Calculated properties

Formula; Symmetry; Case; Theory; Remark; Result; experimental value
Zr2CN; P4/mmm; neutral Zr vacancy (next to 2 C and 4 N), 32-atom cell; r²SCAN; -; density of states within about 0.4 eV of the Fermi level 0.187 states/eV per atom; -
CuAu7; C2/m, No. 12; neutral Au vacancy defect (site 3 of 4), 24-atom cell; GGA-PBE; -; density of states within about 0.4 eV of the Fermi level 0.294 states/eV per atom; -
CdSnTe3; R3m; Sb substituting for Sn, 25% Sb; r2SCAN+D3(BJ); -; density of states within about 0.4 eV of the Fermi level 0.511 states/eV per atom; -
Al12Mo; Im-3, No. 204; neutral Al vacancy defect, 26-atom cell; GGA-PBE; -; density of states within about 0.4 eV of the Fermi level 0.428 states/eV per atom; -
C14 Cr2Ta; -; -; GGA-PBE; -; density of states within about 0.4 eV of the Fermi level 0.974 states/eV per atom; -
GaIn3Br3; Pm-3m, No. 221; Al substitutional on Ga, 1 in 4; r²SCAN; -; density of states within about 0.4 eV of the Fermi level 0.262 states/eV per atom; -
CsCl-type IrLu; -; Sc substitutional on Lu, 25% Sc; r²SCAN; doubtful; density of states within about 0.4 eV of the Fermi level 0.368 states/eV per atom; -
AlFe2B2; Cmmm, No. 65; -; rSCAN; -; "density of states within about 0.4 eV of the Fermi level 0.211 states/eV per atom; spin polarisation near the Fermi level 15.56 %; largest spin moment on one atom 1.596 μB"; ordered moment = 1.4 μB (orthorhombic AlFe2B2 type, for Fe, neutron powder diffraction)
MoAs; P63/mmc; neutral As vacancy, 32-atom cell; LDA; -; density of states within about 0.4 eV of the Fermi level 0.580 states/eV per atom; -
VCuSSe; Pmm2, No. 25; -; PW91; -; "density of states within about 0.4 eV of the Fermi level 0.460 states/eV per atom; spin polarisation near the Fermi level 87.08 %; largest spin moment on one atom 1.856 μB"; -
ZrHfN2; P-6m2, No. 187; P substitutional on N (site 2 of 4), 12.5% P; GGA-PBE; -; density of states within about 0.4 eV of the Fermi level 0.267 states/eV per atom; -
MoWTa; P3m1, No. 156; -; GGA-PBEsol; -; density of states within about 0.4 eV of the Fermi level 0.511 states/eV per atom; -
MnPTe3; -; Be substitutional on P in a sheet, 1 in 6; r²SCAN; -; "density of states within about 0.4 eV of the Fermi level 0.380 states/eV per atom; spin polarisation near the Fermi level 62.29 %; net spin moment of the cell 25.08 μB; largest spin moment on one atom 4.064 μB"; -
W3GeSi5; Cm, No. 8; Ga substitutional on Si (site 5 of 5), 1 in 15; GGA-PBE; -; density of states within about 0.4 eV of the Fermi level 0.194 states/eV per atom; -
GaBPAs; R3m, No. 160; Si substitutional on As, 1 in 7; GGA-PBEsol; -; density of states within about 0.4 eV of the Fermi level 0.130 states/eV per atom; -
TaNbS2Se2; -; neutral Se-on-S antisite in a sheet, 36-atom cell; GGA-PBEsol; -; density of states within about 0.4 eV of the Fermi level 0.496 states/eV per atom; -
Cu2Y; Imma, No. 74; neutral Y vacancy defect, 24-atom cell; GGA-PBEsol; doubtful: the average over energy may be far from the value at the Fermi level itself, and can even change the other way; density of states within about 0.4 eV of the Fermi level 0.611 states/eV per atom; -
Ge2Si3C3Sn2; R3m, No. 160; -; GGA-PBE; -; density of states within about 0.4 eV of the Fermi level 0.070 states/eV per atom; -
TaMo3; R-3m; -; optB88-vdW; -; density of states within about 0.4 eV of the Fermi level 0.532 states/eV per atom; -
PtNi3Al4; R3; Ga substituting for Al (next to 6 Al, 6 Ni and 1 Pt), 6.25% Ga; GGA-PBEsol; doubtful; density of states within about 0.4 eV of the Fermi level 0.261 states/eV per atom; -
WHfO4; P4/mmm, No. 123; -; GGA-PBE; -; density of states within about 0.4 eV of the Fermi level 0.618 states/eV per atom; -
WNbS2Se2; -; ultrathin sheet; GGA-PBE; doubtful; density of states within about 0.4 eV of the Fermi level 0.471 states/eV per atom; -
TiTaNbC3; P3m1; neutral Ti-on-Nb antisite, 24-atom cell; MS2; -; density of states within about 0.4 eV of the Fermi level 0.305 states/eV per atom; -
Sb2InGaSe4Te2; Cm, No. 8; -; LDA; doubtful; density of states within about 0.4 eV of the Fermi level 0.265 states/eV per atom; -